{"compound": "InGaAlPTe3", "space_group": "Cm", "method": "HSE06", "volume [Å^3/atom]": 29.6}
{"compound": "Zr2CO", "space_group": "R-3m", "system": "-0.5% uniaxial strain along [0001]", "method": "OFR2", "volume [Å^3/atom]": 12.5}
{"compound": "Ba2SeS2", "space_group": "Cmc21", "method": "SevenNet-l3i5 (machine-learned potential)", "volume [Å^3/atom]": 31.2}
{"compound": "ordered Mg0.25Cd0.75Te", "space_group": "P-43m", "method": "HISS", "volume [Å^3/atom]": 34.4}
{"compound": "Cd4SnGeO8", "space_group": "C2/m", "system": "(010) plane strained biaxially by +1%", "method": "PBEsol", "volume [Å^3/atom]": 13.4}
{"compound": "Ce2Co2Si3Ge3", "space_group": "C2", "method": "r2SCAN", "volume [Å^3/atom]": 16.8}
{"compound": "Zr4CN2", "space_group": "I4/mmm", "method": "rev-vdW-DF2", "volume [Å^3/atom]": 14.1}
{"compound": "Na2TlInBr4", "space_group": "P2/m", "system": "under uniaxial strain of +1.5% in the [100] direction", "method": "HSE06", "volume [Å^3/atom]": 32.5}
{"compound": "K2ThSb2", "space_group": "P-3m1", "method": "HSE06", "volume [Å^3/atom]": 38.2}
{"compound": "zircon (ZrSiO4)", "system": "(110) plane strained biaxially by +4.5%", "measured": "unstrained ZrSiO4 (I41/amd): volume 10.94 Å³/atom (diffraction)", "method": "SevenNet-l3i5 (machine-learned potential)", "volume [Å^3/atom]": 11.7}
{"compound": "Nb2VBi", "space_group": "P4/mmm", "method": "HSE06", "volume [Å^3/atom]": 18.3}
{"compound": "TiIrCdAl", "space_group": "F-43m", "method": "rVV10", "volume [Å^3/atom]": 16.3}